Calculated properties

1. Na2Pt2P2SO7 (Cm): r²SCAN (remark: doubtful) average electron effective mass 1.15 mₑ
2. sodium disulfide (P-6m2): r²SCAN average volume per atom 22 Å³/atom [lab value: NaS (R-3m): volume 26.23 Å³/atom (diffraction)]
3. Pb3Hg2Se3Te2 (Cm): r²SCAN (remark: doubtful: this method may have relaxed the cell to another structure than the given one; without LO-TO splitting) maximum zone-center phonon frequency (no LO-TO splitting) 154 cm⁻¹
4. CuAl2AsSe2 (I-4m2): LDA average volume per atom 22 Å³/atom
5. Rb3KCu4O4 (Imm2): HSE mean interatomic distance between rubidium and its 2 nearest neighbouring atoms 2.815 angstrom
6. Zr3Ag2PdAl3 (P-62m), using the Zr3Rh2PdAl3 cell parameters: HSE computed bandgap energy 0.0 eV
7. GaAlP2 (P-4m2), +3% [100] uniaxial strain, lateral dimensions fixed: GFN1-xTB (tight binding) elastic strain energy 7.433 meV/atom, uniaxial tensile stress (negative in compression) 3.524 GPa
8. Li2CuSb (F-43m): GGA-PBEsol (remark: without LO-TO splitting) maximum zone-center phonon frequency (no LO-TO splitting) 367 cm⁻¹